ZrTaMn3Ni [R3m] by r²SCAN → crystal density 9.09 g/cc, energy above the convex hull of competing phases 61 meV atom⁻¹, cohesive energy 4.82 eV/atom, density of states at the Fermi level 0.52 per eV per atom
CoTi2Te5 [P-3m1] by r2SCAN+rVV10 → maximum atomic magnetic moment μ_max 2.13 μ_B, magnetization 0.06 T, magnitude of the spin polarization at the Fermi level 8 %
CaSeO₃ [P2₁/m] by r2SCAN+U → volume per atom 13.8 Å³ per atom
wurtzite MgTe by r2SCAN+rVV10 → volume per atom 33.4 Å³ per atom [lab value: volume = 33.00 Å³/atom (diffraction)]
AlCr7O12 [R3] by derived from the RPA on the spins' coupling (on r2SCAN+U's orbitals) → EFM − E_AFM for the lowest antiparallel configuration (RPA) 49 meV per magnetic atom
CuInSn₂SiN₄ [Cc] by r2SCAN+rVV10 → net magnetic moment μ 0.00 μB/atom
Au4MoTe4 [P1] by r2SCAN+rVV10 → volume per atom 23.7 Å³ per atom
Li₅MgNi₂ScIrO₁₀ [C2] by r²SCAN → volume per atom 9.0 Å³ per atom
α-Al2O3 [R-3c] by AFQMC on the volume (with the RPA's size correction) → AFQMC equilibrium volume 8.58 Å³ per atom, relative AFQMC correction to the equilibrium volume 0.9 %, bulk modulus K calculated with AFQMC 249 GPa [lab value: volume = 8.47 Å³/atom (300 K, diffraction), bulk modulus = 254 GPa (corundum, adiabatic)]
scandium nickel boride ScNi₃B [Pm3̄m], (111) face, NM calculation by r²SCAN → surface energy per unit area 1.78 J/m²
scandium silver germanide Sc₂Ag₃Ge₃ [P4/mmm] by r²SCAN → ΔHf -0.22 eV/atom
molybdenum technetium phosphide MoTcP₂ [P6̄m2] by r²SCAN → crystal density 7.50 g/cc, energy above the convex hull of competing phases 41 meV atom⁻¹, cohesive energy 5.29 eV/atom, density of states at the Fermi level 0.36 per eV per atom
strontium cobalt scandium nitride Sr₂Co₂ScN₃ [Cmc2₁] by r²SCAN → crystal density 4.74 g/cc, energy above the convex hull of competing phases 115 meV atom⁻¹, cohesive energy 4.81 eV/atom
ZnNiTiO(PO₄)₂ [Pnma] by r2SCAN+U (remark: the magnetic order is undecided) → net magnetic moment μ 0.14 μB/atom
Na10Ni7Al12O36 [C2] by r²SCAN → bulk elastic modulus 97 GPa
sodium manganese iron oxide NaMn₂FeO₄ [Pmn2₁] by r2SCAN+U → bulk elastic modulus 101 GPa
intermetallic ScCo₂Sn [I4/mmm] by r²SCAN → ΔHf -0.29 eV/atom
Sr4CaFe5O15 [P4/m], (110) surface by r²SCAN → surface energy per unit area 1.25 J/m²
CaB₂H₈ [C222] by r²SCAN → crystal density 1.32 g/cc, energy above the convex hull of competing phases 242 meV atom⁻¹, cohesive energy 3.17 eV/atom [lab value: CaB2H8 (phase not stated): density = 1.069 g/cm³]
MgGe₂Bi₂ [P3] by r2SCAN+rVV10 → crystal density 6.91 g/cc, energy above the convex hull of competing phases 90 meV atom⁻¹, cohesive energy 3.02 eV/atom, density of states at the Fermi level 0.13 per eV per atom
InGa3Se6 [P1] by r2SCAN+rVV10 → net magnetic moment μ 0.00 μB/atom
barium yttrium titanium oxide BaY₂TiO₆ [P2₁] by r²SCAN → calculated smallest direct gap 3.68 eV
scandium indium sulfide ScIn₃S₆ [I4₁/amd], NM calculation by r2SCAN+rVV10 → calculated smallest direct gap 1.35 eV
Mg₁₉SiN₁₀S₂ [P6₃/mmc], (101̄2) face by r²SCAN → surface energy per unit area 1.45 J/m²